Calculated properties

Compound	Space group	System	experimental value	Theory	Remark	Highest zone-center phonon frequency [cm⁻¹]
LaLuAl<sub>2</sub>O<sub>6</sub>	R32, rhombohedral	-	-	DFT (PBE)	without LO-TO splitting	726
α-LiFeO2-type LiInO<sub>2</sub>	-	+2.4% (100) biaxial strain	-	DFT (PBEsol)	without LO-TO splitting	593
Ba<sub>2</sub>AlTaO<sub>6</sub>	P4/mmm, tetragonal	-	-	SevenNet-0+D3(BJ) (machine-learned potential)	without LO-TO splitting	690
tetragonal BiOBr	P4/nmm, tetragonal	under uniaxial strain of +1.5% in the [100] direction, other dimensions fixed	-	MACE-MPA-0+D3(BJ) (machine-learned potential)	without LO-TO splitting	465
theta-Al<sub>2</sub>O<sub>3</sub>	-	[001]–[010] shear strain: +2.25%	unstrained Al2O3 (corundum, R-3c): highest zone-centre phonon = 751 cm⁻¹ (ceramic, Raman backscattering)	rigid-ion Morse (force field)	without LO-TO splitting	933
HgZn<sub>2</sub>STe<sub>2</sub>	P3m1, trigonal	-	-	PET-OMat-S (machine-learned potential)	without LO-TO splitting	281
Ge<sub>3</sub>Si	P6<sub>3</sub>mc, hexagonal	[0001]–[1-100] shear strain: +3%	-	GFN1-xTB (tight binding)	without LO-TO splitting	326
Ta<sub>3</sub>SiGe<sub>4</sub>	P-43m, cubic	-	-	DFT (PBE)	without LO-TO splitting	289